At the PBEsol+DMFT level, Mn2CaSb2 (P-3m1) (remark: not the ground state) shows a largest persistent d-electron local moment in the paramagnet of 3.578 μ_B and a maximum instantaneous local moment of a d shell of 3.717 μ_B.

According to DFT-HSE06, NiLi2Br5 (Cm) has a magnetization M of 0.00 μ_B/atom.

According to TM, ZnIr4Ca2Ge3 (P-4m2) has an average volume per atom of 17.6 Å³ per atom.

At the PET-OMAD-S (machine-learned potential) level, Ag2YAl (Fm-3m) shows an average volume per atom of 19.1 Å³ per atom.

At the PET-OMAD-S+D3(BJ) (machine-learned potential) level, KBiSSe (P2/m) shows a total energy minus that of the R3m configuration in which 33% of pairs are unlike of 8.473 meV/atom.

According to PET-MAD-S 1.6 (machine-learned potential), PtAgF6 (R-3) has a heat of formation of -1.47 eV atom⁻¹.

According to mBEEF, SnPbO2 (Pmmn) (same cell size and shape as BaSnO2) has a calculated minimum direct energy gap of 1.091 eV.

According to MVS, Al3Co2Ru (P4/mmm) has a N(E) within ~0.2 eV of EF of 0.423 states/eV per atom.

According to DFT-r2SCAN, Mg2SeTe (Cm) (Cm site ordering) has an average volume per atom of 29.8 Å³ per atom.

According to DFT-PBEsol, C15 ZrCo2 (Fd-3m) has an average volume per atom of 13.1 Å³ per atom. Experiment gives ZrCo2 (Fd-3m) a volume of 13.89 Å³/atom (diffraction).

At the DFT-HSE06 level, Y5PAs4 (Immm) (biaxial ε∥ = +2.4%, (001) plane) shows a N(E) within ~0.2 eV of EF of 0.050 states/eV per atom.

At the DFT-HSE06 level, TiHgCu2S4 (I-42m) (+0.75% uniaxial deformation along [100]) shows an electron effective mass of 0.64 mₑ.